Computed values

| Compound | Symmetry | Case | Method | Remark | Result | experiment |
|---|---|---|---|---|---|---|
| theta-Al$_{2}$O$_{3}$ | - | (001)-plane biaxial strain: -2% | PBEsol | - | unit cell dimension a 11.57 Å; b 2.863 Å; c 5.708 Å; mass per unit volume 3.692 g cm⁻³; avg. NN distance r$_{NN}$ 1.781 Å; minimum distance from O to its nearest neighbors 1.749 Å | Al2O3 (C2/m): a = 11.795, b = 2.91, c = 5.621 Å (powder, diffraction structure refinement, on the paper's own axes); unstrained Al2O3 (θ, C2/m): density 3.56 g/cm³ (293 K) |
| Al$_{3}$PAs$_{2}$ | I$\bar{4}$m2 | [001] axis strained uniaxially by +2.4% | PBE | - | unit cell dimension a 3.971 Å; c 17.35 Å; mass per unit volume 3.177 g cm⁻³; avg. NN distance r$_{NN}$ 2.447 Å; minimum distance from P to its nearest neighbors 2.416 Å; largest P–ligand distance in the first coordination shell 2.416 Å | - |
| Cd$_{2}$HgTe$_{3}$ | I$\bar{4}$m2 | (001)-plane biaxial strain: -1.6% | PBEsol | - | unit cell dimension a 4.537 Å; c 19.82 Å; mass per unit volume 6.579 g cm⁻³; avg. NN distance r$_{NN}$ 2.804 Å; minimum distance from Hg to its nearest neighbors 2.811 Å; largest Hg–ligand distance in the first coordination shell 2.811 Å | - |
| Sn$_{5}$Ge$_{3}$O$_{8}$ | Imm2 | (001)-plane biaxial strain: +1.5% | r²SCAN+rVV10 | - | unit cell dimension a 5.300 Å; b 5.317 Å; c 18.41 Å; mass per unit volume 6.014 g cm⁻³; avg. NN distance r$_{NN}$ 2.122 Å; minimum distance from Ge to its nearest neighbors 2.073 Å | - |
| Se | C2/m | at 1.5 GPa | r2SCAN | - | unit cell dimension a 6.833 Å; b 3.781 Å; c 5.192 Å; mass per unit volume 5.869 g cm⁻³; avg. NN distance r$_{NN}$ 2.636 Å; minimum distance from Se to its nearest neighbors 2.613 Å | Se (grey, P3121) at ambient pressure: density 4.82 g/cm³ (293 K) |
| La$_{4}$Y$_{2}$O$_{9}$ | C2/m | - | PBE | - | unit cell dimension a 13.90 Å; b 3.865 Å; c 9.038 Å; mass per unit volume 6.166 g cm⁻³; avg. NN distance r$_{NN}$ 2.326 Å; angle β between the conventional lattice vectors a and c 103.3 ° | - |
| Pt6TiSi2 | P-6 | - | r2SCAN | - | unit cell dimension a 6.678 Å; c 3.495 Å; mass per unit volume 15.68 g cm⁻³; avg. NN distance r$_{NN}$ 2.489 Å; minimum distance from Ti to its nearest neighbors 2.491 Å; largest Ti–ligand distance in the first coordination shell 2.719 Å | - |
| Ag3Cd3Sn2 | Pmm2 | - | PBEsol | - | unit cell dimension a 4.615 Å; b 5.952 Å; c 6.017 Å; mass per unit volume 9.025 g cm⁻³; avg. NN distance r$_{NN}$ 2.902 Å | - |
| TlSe-type InTe | - | P = 8 GPa | PBE | doubtful: the k-mesh, or the interpolation on it, may be too coarse | unit cell dimension a 7.744 Å; c 7.053 Å; mass per unit volume 7.613 g cm⁻³; avg. NN distance r$_{NN}$ 2.956 Å; minimum distance from Te to its nearest neighbors 2.842 Å; largest Te–ligand distance in the first coordination shell 2.842 Å | InTe (I4/mcm) at ambient pressure: density 6.29 g/cm³ (298 K); InTe (TlSe type, tetragonal, I4/mcm) at ambient pressure: a = 8.437, c = 7.139 Å |
| Al$_{3}$InN$_{4}$ | P6$_{3}$mc | (0001)-plane biaxial strain: +2% | PBEsol | - | unit cell dimension a 6.546 Å; c 5.128 Å; mass per unit volume 4.395 g cm⁻³; avg. NN distance r$_{NN}$ 1.942 Å; minimum distance from In to its nearest neighbors 2.136 Å; largest In–ligand distance in the first coordination shell 2.189 Å | - |
| LiCrAsI | P3m1 | - | PBE | - | unit cell dimension a 3.828 Å; c 6.883 Å; mass per unit volume 4.957 g cm⁻³; avg. NN distance r$_{NN}$ 2.677 Å | - |
| layered perovskite Sr$_{2}$TiO$_{4}$ | - | - | PBEsol | - | unit cell dimension a 3.876 Å; c 12.52 Å; mass per unit volume 5.069 g cm⁻³; avg. NN distance r$_{NN}$ 2.100 Å; minimum distance from O to its nearest neighbors 1.938 Å; largest O–ligand distance in the first coordination shell 1.984 Å | a = 3.88, c = 12.6 Å (K2NiF4 type, X-ray diffraction), density 4.7 g/cm³ |
| ZrSnS$_{4}$ | - | nanosheet, in-plane uniaxial ε = +0.8%, ⊥ shortest lattice translation | r2SCAN | - | unit cell dimension a 3.663 Å; b 6.493 Å; avg. NN distance r$_{NN}$ 2.559 Å; thickness excluding van der Waals radii 2.895 Å; minimum distance from S to its nearest neighbors 2.556 Å; largest S–ligand distance in the first coordination shell 2.634 Å | - |
| In$_{8}$TeS$_{3}$Se$_{4}$ | P3m1 | [1$\bar{1}$00] axis strained uniaxially by -2% | r²SCAN+D3(BJ) | - | unit cell dimension a 3.951 Å; c 33.74 Å; mass per unit volume 5.240 g cm⁻³; avg. NN distance r$_{NN}$ 2.613 Å; minimum distance from Se to its nearest neighbors 2.628 Å; largest Se–ligand distance in the first coordination shell 2.639 Å | - |
| TaNbW$_{2}$S$_{8}$ | Cmmm | - | LDA | - | unit cell dimension a 8.298 Å; b 8.357 Å; c 6.479 Å; mass per unit volume 6.638 g cm⁻³; avg. NN distance r$_{NN}$ 2.365 Å; minimum distance from W to its nearest neighbors 2.293 Å | - |
| VPtS$_{2}$Se$_{2}$ | P$\bar{3}$m1 | (0001)-plane biaxial strain: +0.8% | PBE+D3(BJ) | - | unit cell dimension a 3.542 Å; c 20.74 Å; mass per unit volume 6.898 g cm⁻³; avg. NN distance r$_{NN}$ 2.444 Å; minimum distance from V to its nearest neighbors 2.420 Å; largest V–ligand distance in the first coordination shell 2.516 Å | - |
| Cd$_{2}$Ni$_{2}$Ta$_{2}$O$_{9}$ | P$\bar{3}$c1 | - | PBE+U | - | unit cell dimension a 5.344 Å; c 14.92 Å | - |
| orthorhombic PtSi | Pnma | - | PBEsol | - | unit cell dimension a 5.585 Å; b 3.608 Å; c 5.913 Å; mass per unit volume 12.44 g cm⁻³; avg. NN distance r$_{NN}$ 2.422 Å | a = 5.93 Å (oP8, on the paper's own axes), density 12.4 g/cm³ (orthorhombic, 298 K) |
| Pb$_{2}$LaNbO$_{6}$ | C2/m | (010)-plane biaxial strain: -0.5% | PBE | - | unit cell dimension a 10.09 Å; b 5.999 Å; c 6.246 Å; mass per unit volume 7.816 g cm⁻³; avg. NN distance r$_{NN}$ 2.144 Å; minimum distance from Pb to its nearest neighbors 2.488 Å | - |
| BaMo6S8 | R-3 | -1% biaxial strain in the (0001) plane | r2SCAN | - | unit cell dimension a 9.274 Å; c 11.89 Å; mass per unit volume 5.452 g cm⁻³; avg. NN distance r$_{NN}$ 2.455 Å; minimum distance from Ba to its nearest neighbors 3.009 Å; largest Ba–ligand distance in the first coordination shell 3.212 Å | unstrained BaMo6S8 (rhombohedral, R-3): a = 9.31, c = 11.7 Å (hexagonal axes) |
| MnBiTe$_{3}$ | C2/m | - | rev-vdW-DF2 | - | unit cell dimension a 7.327 Å; b 12.53 Å; c 6.830 Å; mass per unit volume 7.179 g cm⁻³; avg. NN distance r$_{NN}$ 2.759 Å; angle β between the conventional lattice vectors a and c 107.3 ° | - |
| CdGeAs$_{2}$ | R3m | P = 12 GPa | PBEsol | - | unit cell dimension a 3.956 Å; c 19.55 Å; mass per unit volume 6.297 g cm⁻³; avg. NN distance r$_{NN}$ 2.367 Å; average As-site bond length (first coordination sphere) 2.428 Å | CdGeAs2 (chalcopyrite, I-42d) at ambient pressure: density 5.6 g/cm³ (298 K, crystalline) |
| Fe$_{2}$PtPd$_{3}$Ni$_{6}$ | Pmm2 | - | PBE | - | unit cell dimension a 3.678 Å; b 3.720 Å; c 11.13 Å; mass per unit volume 10.66 g cm⁻³; avg. NN distance r$_{NN}$ 2.560 Å | - |
| TaNbP$_{2}$ | Pc | - | PBEsol | - | unit cell dimension a 4.688 Å; b 4.688 Å; c 6.111 Å; mass per unit volume 8.991 g cm⁻³; avg. NN distance r$_{NN}$ 2.513 Å; angle β between the conventional lattice vectors a and c 112.6 ° | - |
| Ta3Ti2C5 | C2/m | +0.75% uniaxial strain along [010] | r2SCAN | - | unit cell dimension a 9.859 Å; b 4.456 Å; c 6.972 Å; mass per unit volume 10.71 g cm⁻³; avg. NN distance r$_{NN}$ 2.183 Å; minimum distance from Ta to its nearest neighbors 2.188 Å | - |
| LuCr$_{2}$Fe$_{10}$ | Immm | - | PBE | - | unit cell dimension a 4.655 Å; b 8.286 Å; c 8.378 Å | - |
| Mg$_{2}$GeSiO$_{6}$ | R3 | (0001)-plane biaxial strain: +0.5% | PBEsol | - | unit cell dimension a 4.897 Å; c 13.63 Å; mass per unit volume 4.316 g cm⁻³; avg. NN distance r$_{NN}$ 1.864 Å; minimum distance from Si to its nearest neighbors 1.788 Å; largest Si–ligand distance in the first coordination shell 1.854 Å | - |
| TiSi3O8 | Immm | - | PBE | - | unit cell dimension a 5.552 Å; b 6.081 Å; c 6.196 Å; mass per unit volume 4.129 g cm⁻³; avg. NN distance r$_{NN}$ 1.798 Å | - |
| CoSi$_{2}$ | Cmce | - | PBEsol | - | unit cell dimension a 10.33 Å; b 5.340 Å; c 5.343 Å; mass per unit volume 5.189 g cm⁻³; avg. NN distance r$_{NN}$ 2.331 Å; shortest interatomic distance involving Co 2.320 Å | CoSi2 (cubic, Fm-3m): density 4.94 g/cm³ (theoretical density) |
| Y$_{3}$Si$_{6}$N$_{11}$ | P4bm | P = 9 GPa | r2SCAN | - | unit cell dimension a 9.722 Å; c 4.752 Å; mass per unit volume 4.357 g cm⁻³; avg. NN distance r$_{NN}$ 1.795 Å; minimum distance from Y to its nearest neighbors 2.333 Å; largest Y–ligand distance in the first coordination shell 2.480 Å | - |
| KSbSe$_{2}$ | P2/c | [001] axis strained uniaxially by +4.5% | PBE | - | unit cell dimension a 6.701 Å; b 6.599 Å; c 14.14 Å; mass per unit volume 3.746 g cm⁻³; avg. NN distance r$_{NN}$ 2.773 Å; minimum distance from Sb to its nearest neighbors 2.610 Å | - |
| PdTe2 | P-3m1 | at 3 GPa | r2SCAN | - | unit cell dimension a 4.029 Å; c 5.088 Å; mass per unit volume 8.393 g cm⁻³; avg. NN distance r$_{NN}$ 2.702 Å; minimum distance from Te to its nearest neighbors 2.702 Å; largest Te–ligand distance in the first coordination shell 2.702 Å | PdTe2 (Cd(OH)2 (C6) type, P-3m1) at ambient pressure: density 8.3 g/cm³ (single crystal, X-ray density); PdTe2 (merenskyite, P-3m1) at ambient pressure: a = 4.037, c = 5.132 Å |